Simulation summary

We ran PBEsol on 4H-germanium (initial space group P63/mmc) and found that its elastic stiffness coefficient c44 is 39.10 GPa, its relative energy ΔE vs. the lonsdaleite-type polymorph is -7.49 meV per atom, its polycrystalline Poisson's ratio ν (Hill average) is 0.219, its Vickers hardness HV from an empirical formula is 6.870 GPa, its longitudinal sound velocity vl (polycrystalline) is 4.885 km s⁻¹ and its aggregate shear-wave velocity VS is 2.931 km s⁻¹. When Ge (Fd-3m) is measured, the microindentation hardness is 800 kgf/mm² (single crystal), the longitudinal speed of sound is 5.32 km/s and the transverse speed of sound is 3.1 km/s (293 K). When Ge (cubic, Fd-3m) is measured, the Poisson's ratio is 0.278.
When WMoAgAl5 (P4/mmm) is calculated with PBEsol, the elastic stiffness coefficient c44 is 95.74 GPa, the polycrystalline Poisson's ratio ν (Hill average) is 0.246, the longitudinal sound velocity vl (polycrystalline) is 6.272 km s⁻¹, the aggregate shear-wave velocity VS is 3.640 km s⁻¹ and the Debye temperature from elastic constants is 485.8 K.
When fcc elemental lithium is calculated with rVV10, the elastic stiffness coefficient c44 is 12.00 GPa, the direction-averaged Drude plasma frequency is 6.693 eV, the ρ × λ (directional average) is 9.212 10⁻¹⁶ Ω m² and the polycrystalline Poisson's ratio ν (Hill average) is 0.322. As measured, Li (Im-3m) has a plasma energy of 6.4 eV (Drude fit to optical data). As measured, Li (bcc, Im-3m) has a Poisson's ratio of 0.362 (298 K, annealed).
When RuAgPt2 (P3m1) is calculated with SevenNet-0 (machine-learned potential), the elastic stiffness coefficient c44 is 17.20 GPa, the polycrystalline Poisson's ratio ν (Hill average) is 0.415, the longitudinal sound velocity vl (polycrystalline) is 4.003 km s⁻¹, the aggregate shear-wave velocity VS is 1.523 km s⁻¹ and the Debye temperature from elastic constants is 205.3 K.
We ran PBE on fluorite-type AuIn2 and found that its elastic stiffness coefficient c44 is 19.26 GPa, its polycrystalline Poisson's ratio ν (Hill average) is 0.347, its longitudinal sound velocity vl (polycrystalline) is 2.851 km s⁻¹, its aggregate shear-wave velocity VS is 1.379 km s⁻¹ and its Debye temperature from elastic constants is 157.9 K. As measured, AuIn2 (Fm-3m) has a Debye temperature of 187 K.
We ran PET-OMAD-S (machine-learned potential) on CuAu-I ordered In0.5Ga0.5As and found that its elastic stiffness coefficient c44 is 37.71 GPa, its polycrystalline Poisson's ratio ν (Hill average) is 0.286, its Vickers hardness HV from an empirical formula is 4.354 GPa, its longitudinal sound velocity vl (polycrystalline) is 4.196 km s⁻¹, its aggregate shear-wave velocity VS is 2.298 km s⁻¹ and its Debye temperature from elastic constants is 259.4 K.
We ran revPBE on L12 NbRh3 and found that its elastic stiffness coefficient c44 is 175.5 GPa, its polycrystalline Poisson's ratio ν (Hill average) is 0.258, its longitudinal sound velocity vl (polycrystalline) is 6.266 km s⁻¹, its aggregate shear-wave velocity VS is 3.577 km s⁻¹ and its Debye temperature from elastic constants is 480.3 K.
We ran PBEsol on rhombohedral silver bismuth diselenide (R-3m) and found that its elastic stiffness coefficient c44 is 24.18 GPa, its polycrystalline Poisson's ratio ν (Hill average) is 0.354, its longitudinal sound velocity vl (polycrystalline) is 3.454 km s⁻¹, its aggregate shear-wave velocity VS is 1.640 km s⁻¹ and its Debye temperature from elastic constants is 191.1 K. Measurements on AgBiSe2 (alloy, Fm-3m) find a longitudinal speed of sound of 2.889 km/s (ultrasonic measurement) and a transverse speed of sound of 1.459 km/s (ultrasonic measurement).